Computed values

In the lab, unstrained Fe (fcc, Fm-3m) shows an ordered moment of 0.7 μB (for Fe, metastable fcc phase). According to DFT-PBE, iron in I4/mmm (-2% biaxial strain in the (100) plane) has a near-Fermi-level density of states (DOS, window half-width ≈ 0.4 eV) of 1.286 states/eV per atom, a largest atomic spin magnetic moment of 1.429 μB and a mean in-plane stress σ$_∥$ (positive = tensile) of -10.65 GPa. When InSb (F-43m) is measured, the volume is 33.85 Å³/atom (diffraction). According to PBE+D3(BJ), wurtzite indium antimonide has a volume per atom of 35.5 A^3/atom. At the DFT-PBE level, Pb$_3$La$_5$ in P6$_3$/mcm shows a volume per atom of 35.5 A^3/atom. According to DFT-PBE, Li$_3$PS$_2$Se$_2$ in P-42$_1$m (Cmm2 order with 29% unlike pairs) has a G$_{VRH}$ of 3.45 GPa, a modulus of elasticity (Hill average) of 9.87 GPa, a maximum zone-centre vibrational frequency of the computational cell of 522.4 cm^-1 and a ν$_{VRH}$ of 0.429.